rhombohedral lithium bismuth oxide (LiBiO2) (R-3m) by r2SCAN => mean electron effective mass 0.41 electron masses
monoclinic ordered Zn0.25Cd0.75S (Cm), +3% uniaxial strain along [001] by HSE06@PBE => calculated band gap 2.20 eV
hexagonal indium phosphide (InP) (P63mc), on the lattice of InAs by PBE+D3(BJ) (remark: doubtful: the gap is so narrow that the bands may be crossed or inverted) => calculated smallest direct gap 0.077 eV [expt.: InP (wurtzite, P63mc): band gap 1.49 eV (nanostructure, 10 K, transient Rayleigh scattering)]
Ni2PdIn3 (Cmmm), at 3 GPa by r2SCAN => lattice constant a 5.374 Å, lattice constant b 9.137 Å, lattice constant c 4.341 Å, density 8.854 g/cm³, mean distance to the nearest neighbour 2.636 Å, shortest distance from Pd to its first shell of neighbours 2.650 Å
orthorhombic Ag2CuIn intermetallic (Pmm2) by PBE => formation energy 0.02 eV per atom
orthorhombic ordered Ga0.2Al0.8As (Imm2) by PBE+D3(BJ) => hole mass (harmonic mean over directions) 0.211 m_e
hexagonal MoFeSn intermetallic (P63/mmc), -1% biaxial strain in the (0001) plane by PET-OMat-S (machine-learned potential) => energy relative to the unstrained cell 3.117 meV/atom, mean in-plane stress, positive in tension -3.211 GPa
Na4Mn4PAs3 (Pmm2), spins alternating (100) planes by PBEsol => largest spin moment on one atom 3.164 μB, energy relative to the ferromagnetic start -159.2 meV per Mn atom
orthorhombic CuSbF4 (Cmmm), at 12 GPa by RPBE (remark: doubtful) => density of states within about 0.2 eV of the Fermi level 0.562 states/eV per atom
triclinic AgSiF6 (P-1) by PBE => calculated band gap 0.00 eV
tetragonal ordered In0.5Ga0.5P (P-4m2) by SevenNet-l3i5 (machine-learned potential) => bulk modulus 64 GPa
monoclinic tantalum niobium vanadium oxide (TaNbV2O10) (Pm), -0.5% biaxial strain in the (100) plane by PBE => mean electron effective mass 1.37 electron masses